compound	space group	system	experiment	theory	result
MoAg	Cmmm	-	-	GGA-PBE	volume 16 Å³/atom
In$_2$Al$_3$BN$_6$	Cm	-	-	PBE0	theoretical band gap 3.5 eV
YSc$_2$Ga$_3$N$_6$	Cm	-	-	GGA-PBE	mean electron effective mass 0.44 m_e
ordered Zr$_{0.5}$Hf$_{0.5}$N	Pmmn	uniaxial [010] strain of -0.75%	-	GGA-PBE	longest distance from Zr to its first shell of neighbours 2.307 Å; mean transverse strain 0.141 %
alpha-zirconium	P6$_3$/mmc	-	volume 23.28 Å³/atom (diffraction)	PET-OMat-S (machine-learned potential)	volume 23 Å³/atom
NbSi$_4$C$_5$	Imm2	-	-	GGA-PBEsol	lattice constant a 3.105 Å; lattice constant b 15.99 Å; lattice constant c 4.435 Å; density 4.002 g/cm³; mean distance to the nearest neighbour 1.900 Å
Mn$_2$PCl	P3m1	without spin polarization	-	revPBE	density of states within about 0.2 eV of the Fermi level 0.941 states/eV per atom; mean Fermi velocity 1.856 10⁵ m/s
ordered SnSi$_{1.5}$Ge$_{1.5}$C	R3m	(0001) in-plane biaxial strain of +2.4%	-	SevenNet-l3i5 (machine-learned potential)	volume 20 Å³/atom